HSE06 gives BaPbTi2O6 in I4mm, No. 107 (remark: doubtful: the k-points may have missed a band edge, or a crossing of bands) a calculated bandgap of 3.71 eV.
PBE predicts that CuZnSSe in P3m1 (+2% biaxial strain in the (10-10) plane, other dimensions held) has a density of states within about 0.2 eV of the Fermi energy of 0.511 states/eV per atom, a mean magnitude of the group velocity on the Fermi surface of 3.655 10⁵ m/s, a ΔE vs. the undeformed cell of 7.186 meV atom⁻¹ and an average in-plane stress (tensile positive) of 2.813 GPa.
In experiments on unstrained ThAl2 (P6/mmm), the volume is 23.13 Å³/atom (diffraction). LDA+SOC gives AlB2-type ThAl2 (+2.4% uniaxial strain along [0001]) a cell volume per atom of 22.5 Å³ per atom.
PBEsol gives WCo3PtPd3 in P-4m2, No. 115 (on the lattice of WCo3PtNi3) a net magnetization of 0.33 μB/atom.
PBE+D3(BJ) predicts that MoPtS4 in P-3m1, No. 164 (+1% uniaxial strain along [0001]) has a cell volume per atom of 17.7 Å³ per atom.
PET-OMAD-S (machine-learned potential) gives Ga4N3P in P-43m a cell volume per atom of 13.3 Å³ per atom.
PBEsol gives ordered Zr0.5Ti0.5N in R-3m, No. 166 a density of states within about 0.2 eV of the Fermi energy of 0.375 states/eV per atom.
r2SCAN gives ordered K0.5Rb0.5Au in Fm-3m, No. 225 (-2.4% biaxial strain in the (001) plane) a cell volume per atom of 31.6 Å³ per atom.
MACE-MPA-0 (machine-learned potential) gives MgCdZn2S4 in P3m1, No. 156 a cell volume per atom of 22.4 Å³ per atom.
PBEsol gives orthorhombic zinc silicon nitride (-1.5% uniaxial strain along [100]) an electron effective mass of 0.34 m_0.
PBEsol gives Mn2ZnS3 in Immm, No. 71 (remark: not the ground state) a longest S bond length in the first coordination shell of 2.503 Å.
PBEsol+D3 gives Ga3AlP2Bi2 in Amm2, No. 38 a cell volume per atom of 25.4 Å³ per atom.
PBE gives a 2D sheet of GeAs2S2Te2 (remark: doubtful) a work function Φ of 4.40 eV.
Measurements on SrRuO3 (Pnma) find a volume of 12.08 Å³/atom (diffraction). PBE predicts that SrRuO3 in Imma has a cell volume per atom of 12.4 Å³ per atom.
PBE predicts that PbGe in F-43m, No. 216 (on the lattice of PbSn) has a c44 of 15.40 GPa.
PBEsol predicts that Cs2ClI in R-3m has a wavenumber of the lowest-lying optical phonon at the Brillouin zone centre (negative if imaginary) of 47.32 cm⁻¹.